When a neutral vacancy on the Ag sublattice (V_Ag) (site 3 of 4) in hexagonal silver arsenide (Ag3As) (P6_3cm) (24-atom host supercell, Ag-rich regime) is calculated with LDA (remark: doubtful: it includes the strain energy of another functional's geometry), the defect formation energy is 0.32 eV.

We ran HSE06@PBE on a (010)-oriented monoclinic ordered Ga0.5Al0.5N surface (Cm) (7.9-Å-thick slab) and found that its electron affinity (EA) is 3.12 eV.

When a (11-20)-oriented EuGe2-type calcium disilicide surface (7.7-Å-thick slab) is calculated with GGA-PBEsol, the specific surface energy is 0.89 J m-2.

When a Re dopant on a Mo site (Re_Mo) in trigonal MoSSe (P-3m1) (at a (0001) biaxial strain of -3% (ordered structure's axes), site fraction 1/8) is calculated with r2SCAN+rVV10, the calculated maximum gap around the Fermi energy is 0.577 eV and the calculated energy of the lowest unoccupied state relative to the highest occupied state is 0.000 eV. In experiments on MoSSe (P3m1), the band gap is 1.96 eV (film, 1 layer, 13 K, scanning tunnelling spectroscopy).

We ran GGA-PBEsol on tetragonal CdCoAs (P4/nmm) and found that its density of states within about 0.4 eV of the Fermi energy is 0.621 states/eV per atom, its spin polarisation of the electronic states near the Fermi level is -11.50 % and its largest on-site spin moment is 0.659 μB.

When a (11-20)-oriented trigonal B3P2Sb surface (P3m1) (8.5-Å-thick slab) is calculated with HSE06@PBE, the E_vac − E_VBM is 5.19 eV.

When a two-dimensional crystal of orthorhombic CrVO2Cl2 (Pmm2) (1-layer) is calculated with LDA+U, the largest on-site spin moment is 2.941 μB.

We ran GGA-PBEsol on a La dopant on a Ba site (La_Ba) in C15 Laves phase Rh2Ba (1/8 substitution) and found that its substitution energy E_sub is -1.96 eV.

We ran PET-OMat-S (machine-learned potential) on monoclinic Sn2Pb2Ga (P2/c) (remark: without LO-TO splitting) and found that its highest optical phonon frequency at Γ is 138 1/cm.

When tetragonal SnHfSr2O6 (I4/m) is calculated with LDA (remark: doubtful: the cell and its end members may not have kept one structure), the mixing energy relative to SrSnO3 and SrHfO3 in the I4/mcm structure is -17.26 meV per atom.

When a (001)-oriented rock-salt aluminum nitride surface (8.1-Å-thick slab) is calculated with GGA-PBEsol, the E_vac − E_VBM is 4.89 eV. Experiment gives AlN (P63mc) an ionisation energy of 9.5 eV (air-exposed epitaxial film, unchanged after sputter and anneal, synchrotron ARUPS).

When a neutral Cd-on-Te antisite (next to 1 Cd and 3 Zn) in CdZnTe2 (R3m) (28-atom cell, from the pure elements) is calculated with PET-OMat-S (machine-learned potential), the defect formation energy is 2.86 eV.